Simulation summary

formula & space group & system & lab value & functional & computed minimum direct band gap [eV] \\
\hline
Ge$_{3}$Si$_{5}$ & Pm & - & - & HSEsol & 0.801 \\
WMo$_{3}$S$_{8}$ & Imm2 & - & - & r2SCAN+D3(BJ) & 1.659 \\
tetradymite-type Bi$_{2}$Se$_{2}$Te & - & [11$\bar{2}$0] axis strained uniaxially by +0.8% & unstrained Bi2Se2Te (alloy, R-3m): band gap = 0.25 eV (ARPES at 10-80 K) & PBE+D3(BJ) & 0.499 \\
BaMn$_{2}$Bi$_{2}$ & I4/mmm & +2.4% biaxial strain parallel to (100) & - & r2SCAN & 0.520 \\